DFT results

Q: What does WC give for monoclinic Cs$_{2}$PdHg$_{2}$Cl$_{8}$ [C2/m]?
A: The calculated E$_{gap}$ is 1.88 eV.

Q: What does BEEF-vdW give for trigonal MgZn$_{2}$SSe$_{2}$ [P3m1]?
A: The ΔE$_{f}$ is -0.73 eV/atom.

Q: What does PET-MAD-S 1.6 (machine-learned potential) give for WAlO4 [Immm] (at 5 GPa)?
A: The volume per atom is 9.9 Å³ per atom.
Experiment gives WAlO4 (C2/m) at ambient pressure a volume of 9.78 Å³/atom (diffraction).

Task: estimate the AM05 result for trigonal AsSe$_{2}$ [P-3m1].
Answer: volume per atom 21.2 Å³ per atom

Q: What does r²SCAN-L give for Y4Ir3Au [P4/mmm] (at 6 GPa) (remark: doubtful)?
A: The N(E) within ~0.2 eV of E$_{F}$ is 0.420 states/eV per atom.

Q: What does DFT-PBEsol give for monoclinic SrPb$_{5}$Te$_{6}$ [C2/m] (-1.5% biaxial strain in the (001) plane)?
A: The electron effective mass m* is 0.14 m_0.

Task: estimate the HISS+SOC result for trigonal InBi$_{4}$Se$_{7}$ [P-3m1].
Answer: calculated E$_{gap}$ 0.00 eV

Task: estimate the optB88-vdW result for TiAl3-type VPt$_{3}$ (+2.4% biaxial strain in the (001) plane).
Answer: N(E) within ~0.2 eV of E$_{F}$ 0.934 states/eV per atom, average electron speed at the Fermi level 2.872 10⁵ m/s, DOS spin polarization near E$_{F}$ 28.74 % and largest atomic spin magnetic moment 0.497 μ_B
In the lab, unstrained VPt3 (phase not stated) shows an ordered moment of 1 μB (for V, 1.7 K, atomically ordered).

Q: What does SCAN give for tetragonal Al$_{4}$PNSb$_{2}$ [I-42m]?
A: The N(E) within ~0.4 eV of E$_{F}$ is 0.107 states/eV per atom.

Q: What does r²SCAN+rVV10 give for Mg2LaBiO6 [R3] (R3 order with 25% unlike pairs) (remark: doubtful: it includes the strain energy of another functional's geometry)?
A: The relative energy vs. the R3 ordering with 100% heteroatomic pairs is 37.70 meV per atom.

Task: estimate the DFT-PBEsol result for tetragonal CaAgBr$_{4}$ [I4/mcm].
Answer: volume per atom 27.9 Å³ per atom

Q: What does CHGNet 0.3.0+D3(BJ) (machine-learned potential) give for CdI2-type hafnium disulfide (+2% uniaxial strain along [0001])?
A: The strain energy is 0.463 meV per atom and the uniaxial tensile stress (negative in compression) is 0.447 GPa.

Task: estimate the MACE-MPA-0 (machine-learned potential) result for BaCaAl2O5 [Cm].
Answer: volume per atom 13.1 Å³ per atom

Q: What does PET-OMat-S (machine-learned potential) give for trigonal CoAuSn$_{2}$ [P-3m1]?
A: The volume per atom is 19.9 Å³ per atom.

Task: estimate the rMS-RPBEl result for CuGaTe2 [Pm] (+1.6% biaxial strain in the (001) plane).
Answer: N(E) within ~0.2 eV of E$_{F}$ 0.031 states/eV per atom

Q: What does DFT-r2SCAN give for orthorhombic HfAlGe [Cmcm] (-1.5% biaxial strain in the (001) plane)?
A: The volume per atom is 17.4 Å³ per atom.

Q: What does DFT-HSE06 give for orthorhombic Ga$_{5}$AlP$_{4}$Sb$_{2}$ [Pmm2]?
A: The calculated E$_{gap}$ is 1.02 eV.

Task: estimate the DFT-PBEsol result for tetragonal Pb$_{4}$SnS$_{3}$Se$_{2}$ [I4/mmm] (+1.2% biaxial strain in the (110) plane).
Answer: volume per atom 27.0 Å³ per atom

Task: estimate the PET-MAD-S 1.6 (machine-learned potential) result for orthorhombic CdHg$_{3}$MgSe$_{5}$ [Imm2] (remark: without LO-TO splitting).
Answer: maximum zone-center phonon frequency (no LO-TO splitting) 286 1/cm

Q: What does DFT-PBEsol give for rhombohedral Na$_{4}$HgP$_{2}$ [R-3m]?
A: The volume per atom is 25.9 Å³ per atom.
As measured, Na4HgP2 (R-3m) has a volume of 26.32 Å³/atom (diffraction).

Q: What does DFT-r2SCAN give for triclinic AlSbSSe$_{3}$ [P1]?
A: The electron effective mass m* is 0.70 m_0.

Q: What does DFT-PBEsol give for monoclinic IrMn$_{3}$Ag$_{2}$ [Pm] (-3% biaxial strain in the (001) plane)?
A: The volume per atom is 14.3 Å³ per atom.

Task: estimate the DFT-HSE06 result for Ag2ZnSiO4 [Pc] (+0.5% biaxial strain in the (010) plane).
Answer: calculated minimum direct energy gap 2.348 eV

Q: What does r²SCAN+rVV10 give for orthorhombic TaMo$_{3}$Pt$_{2}$Co$_{2}$ [Fmm2] (remark: doubtful: it includes the strain energy of another functional's geometry)?
A: The ΔE$_{f}$ is -0.16 eV/atom.

Task: estimate the HISS result for C6FI2N3O6 [C2] (remark: doubtful).
Answer: orientationally averaged effective hole mass (harmonic average) 8.543 m_0

Task: estimate the DFT-r2SCAN result for tetragonal SrCrF$_{4}$ [I4/mcm] (spins alternating (101) planes).
Answer: magnetic moment per atom 0.00 μB/atom

Task: estimate the HSE06+D3(BJ) result for C12H8AuN5O3 [C2] (-0.75% biaxial strain in the (001) plane).
Answer: electron effective mass m* 3.19 m_0

Task: estimate the PET-OMat-S (machine-learned potential) result for InGa3Sb3As [R3m].
Answer: ΔE$_{f}$ -0.17 eV/atom

Task: estimate the DFT-PBEsol result for rhombohedral Al$_{6}$BAs$_{7}$ [R3m] (+0.75% biaxial strain in the (0001) plane).
Answer: volume per atom 21.9 Å³ per atom

Task: estimate the MACE-MPA-0 (machine-learned potential) result for orthorhombic Y$_{4}$PtAl$_{3}$ [Pmm2].
Answer: Voigt–Reuss–Hill shear modulus 25.56 GPa, Hill Young's modulus E$_{H}$ 66.83 GPa, ν$_{VRH}$ 0.307, longitudinal sound speed in the polycrystalline material 4.120 km/s, aggregate shear-wave velocity V$_{S}$ 2.172 km/s and Debye temperature from elastic constants 249.9 K

Task: estimate the DFT-r2SCAN result for rhombohedral GaAl$_{4}$PAs$_{4}$ [R3m] (+3.38% shear strain between [1-100] and [11-20]).
Answer: orientationally averaged effective hole mass (harmonic average) 0.257 m_0, strain energy 4.083 meV per atom and τ 1.734 GPa

Task: estimate the TASK result for MnTcF6 [Fm-3m] (spins alternating (001) planes).
Answer: magnetic moment per atom 0.00 μB/atom